Computed values

| crystal | symmetry | system | functional | remark | result | experiment |
|---|---|---|---|---|---|---|
| PtCrSb<sub>2</sub> | - | (10-10) film, ca. 7 Å thick, outermost antimony exchanged for arsenic | DFT-LDA | - | density of states within about 0.2 eV of the Fermi level 0.562 states/eV per atom; spin polarisation near the Fermi level 27.46 %; largest spin moment on one atom 2.901 μB | - |
| Hf<sub>4</sub>Ni<sub>4</sub>PbSi<sub>3</sub> | P-43m | - | GGA-PBEsol | - | electron effective mass 0.56 electron masses | - |
| GaSc3O6 | R-3 | neutral Ga vacancy, 40-atom cell, from the pure elements | GGA-PBE | - | formation energy 9.15 eV | - |
| WSiGe (010) surface | Pmmn | film 4.0 angstroms in thickness | revPBE | - | density of states within about 0.2 eV of the Fermi level 1.104 states/eV per atom | - |
| HfZrSiGeO8 | I-4 | - | GGA-PBE | - | calculated band gap 4.05 eV | - |
| CuAu-type NaBi | - | - | GGA-PBEsol | - | lattice constant a 3.400 Å; lattice constant c 4.810 Å; density 6.929 g/cm³; mean distance to the nearest neighbour 3.400 Å; shortest distance between two atoms 3.400 Å | a = 3.47, c = 4.81 Å (NaBi type), density 6.65 g/cm³ (X-ray) |
| cuprite (cuprous oxide) | - | (111) facet, film 7.4 angstroms in thickness | HSE | - | ionization energy 5.79 eV | ionisation energy 5.62 eV (cuprite, simple cubic, (111) face, 300 K, photoemission with 6 eV laser light) |
| ZrSiO4 | F-43m | (110) surface, 11.7 Å film | PW91 | - | calculated band gap 1.17 eV | bulk ZrSiO4 (phase not stated): band gap 6.5 eV |
| Co2Ni2As3P | Pmm2 | - | GGA-PBEsol | - | mean distance from P to its 6 nearest neighbours 2.325 Å | - |
| InAlAsBi | Pm | neutral antisite Bi on the In sublattice (site 1 of 2), relative to the pure elements, supercell of 32 atoms | r²SCAN | - | formation energy 1.06 eV | - |
| tetragonal titanium hydride | - | neutral vacancy on the Ti sublattice, 24-atom supercell at +1.6% (001) epitaxial strain | AM05 | doubtful: the average over energy may be far from the value at the Fermi level itself, and can even change the other way | density of states within about 0.4 eV of the Fermi level 0.314 states/eV per atom | - |
| RuCoAl2 | P4/mmm | neutral Ru-on-Co antisite, 32-atom cell | GGA-PBEsol | - | mean outward shift of the defect site's first shell of neighbours 0.026 Å; largest shift of a host atom 0.028 Å | - |